Computed values

Q: What does r2SCAN+rVV10 give for GeBiSbTe4 (space group R3m, no. 160)?
A: The reciprocal of the direction-averaged inverse hole effective mass is 0.059 m0.

Task: estimate the DFT (LDA) result for a (110)-oriented surface of chalcopyrite CuAlSe2 (7.9 Å film).
Answer: conduction band minimum below the vacuum level 4.2 eV

Q: What does DFT-PBE give for ordered InP0.2As0.4Sb0.4 (space group R3m, no. 160)?
A: The second-order elastic constant C44 is 20.08 GPa, the Voigt-Reuss-Hill Poisson ratio ν_VRH is 0.336, the estimated Vickers hardness (empirical correlation) is 2.456 GPa, the longitudinal sound velocity vl (polycrystalline) is 3.542 km/s, the transverse elastic wave velocity in the polycrystal is 1.762 km/s and the Debye temperature ΘD from the average sound velocity is 186.1 K.

Task: estimate the PET-OMat-S (machine-learned potential) result for intermetallic AgCu2 (space group P-3m1, no. 164).
Answer: volume per atom 14 Å3/atom

Task: estimate the DFT-PBE result for a freestanding sheet of ordered In0.75Ga0.25Se (remark: doubtful).
Answer: conduction band minimum below the vacuum level 4.2 eV

Task: estimate the DFT-PBE result for orthorhombic LaTaO4.
Answer: volume per atom 14 Å3/atom
When it is measured, the volume is 13.72 Å³/atom (diffraction).

Task: estimate the PET-OMat-S (machine-learned potential) result for a (100)-oriented surface of intermetallic InAg3 (space group I4/mmm, no. 139) (4.2 Å film).
Answer: surface formation energy 0.7 J m-2

Task: estimate the DFT-PBE result for a (100)-oriented surface of TiGeSi (space group C2/c, no. 15) (6.4 Å film).
Answer: calculated VBM–CBM gap 0.0 eV

Q: What does DFT-PBE give for a (110) film of Nb (about 12 Å thick, with V for the outermost Nb)?
A: The workfunction is 3.8 eV.

Q: What does DFT (LDA) give for intermetallic RhAg3 (space group Cmmm, no. 65)?
A: The DOS within ~0.4 eV of EF is 0.673 states/eV per atom.

Q: What does DFT-PBE give for a (10-10)-oriented surface of zirconium nitride (ZrN) (space group P6_3/mmc, no. 194) (8.3 Å film)?
A: The workfunction is 3.9 eV.
Experiment gives ZrN (Fm-3m) a work function of 3.9 eV.

Task: estimate the DFT-PBEsol result for Sn substituting for Sb in In2PSb (space group R-3m) (14.3% Sn).
Answer: a 3.928 Å, unit cell dimension c 21.41 Å, average distance from the dopant site to its 6 nearest neighbors 3.077 Å and relative change in mean atomic volume 0.073 %

Q: What does DFT (r2SCAN) give for a neutral Pd vacancy (site 2 of 3) in vysotskite (PdS) (space group P42/m) (32-atom cell)?
A: The average outward relaxation of the first-neighbor shell around the defect is 0.029 Å and the maximum atomic displacement in the host lattice is 0.054 Å.

Task: estimate the DFT-PBEsol result for the V_{Ga}^{0} defect in 2H-CuGaO2 (space group P6_3/mmc, no. 194) (32-atom cell).
Answer: average outward relaxation of the first-neighbor shell around the defect 0.118 Å and maximum atomic displacement in the host lattice 0.152 Å

Task: estimate the SevenNet-l3i5 (machine-learned potential) result for Cd2Hg3ZnSe3Te3 (space group Cm, no. 8).
Answer: incompressibility 38 GPa

Task: estimate the r2SCAN+rVV10 result for copper arsenide (Cu2As) (space group P4/nmm, no. 129).
Answer: DOS within ~0.2 eV of EF 0.312 states/eV per atom